First-principles data

intermetallic BaMgAu2Ga [I-4m2, no. 119] by r2SCAN → reflection dip wavelength λ_dip 470 nm, reflectivity at the dip wavelength 45 %
divanadium trioxide (V2O3) [P21/c, no. 14] by r²SCAN+U shifted to the HSE06 gap → refractive index in the long-wavelength limit 2.38, optical dielectric constant 5.68, refractive index n (λ = 589 nm) 2.71, birefringence Δn at long wavelengths 0.237, refractive-index anisotropy at 589 nm 0.435, photon energy hν at the 1 per micron onset of direct absorption 2.38 eV
MgV4O20P4 [P1, no. 1] by r²SCAN+U → saturation magnetization 0.070 T
intermetallic Mg2AgIn [P4/mmm, no. 123] by r2SCAN → reflection dip wavelength λ_dip 620 nm, reflectivity at the dip wavelength 81 %
intermetallic Ca5Rh2 [C2/m, no. 12] by r2SCAN → ρ × λ (worst axis) 30.0 ×10⁻¹⁶ Ω m²
RbReCl4 (rubidium rhenium chloride) [Cmcm, no. 63] by r²SCAN+rVV10 → Rb 4p orbital occupancy per atom 6.0, centre of gravity of the occupied Rb 4p states with respect to the top of the valence band -9.65 eV, Re 5d orbital occupancy per atom 5.2, centre of gravity of the occupied Re 5d states with respect to the top of the valence band -3.32 eV, Cl 3p orbital occupancy per atom 5.4, centre of gravity of the occupied Cl 3p states with respect to the top of the valence band -2.93 eV
PtVS2 (platinum vanadium sulfide) [P63/mmc, no. 194] by r2SCAN → bulk modulus B 144 GPa
uranium rhodium germanide (URhGe) [Pnma, no. 62] by r2SCAN → largest sphere-integrated spin magnetisation 2.09 μB, energy of the lowest competing magnetic order relative to the lowest altermagnetic order -62 meV per magnetic atom; vs experiment: ordered moment 0.4 μB (orthorhombic TiNiSi type, for U)
VFeB4 (vanadium iron boride) [P6/mmm, no. 191] by r2SCAN → absorptive part of the interband relative permittivity at 3 eV 13, absorptive part of the interband relative permittivity at 5 eV 8.0
intermetallic Sc6Ag5Ga [Cmmm, no. 65] by r2SCAN → avg. Bader vol. (Sc) 12.1 Å^3, avg. Bader vol. (Ag) 27.4 Å^3, avg. Bader vol. (Ga) 27.3 Å^3
RbIBr2 [P63/mmc] by r²SCAN+rVV10 → E(VB) − E(VB−1) 0.00 eV
AlYGeO5 [C2/c, no. 15] by r²SCAN shifted to the HSE06 gap → refractive index in the long-wavelength limit 1.83, optical dielectric constant 3.36, refractive index n (λ = 589 nm) 1.85, birefringence Δn at long wavelengths 0.092, refractive-index anisotropy at 589 nm 0.096, Abbe number 53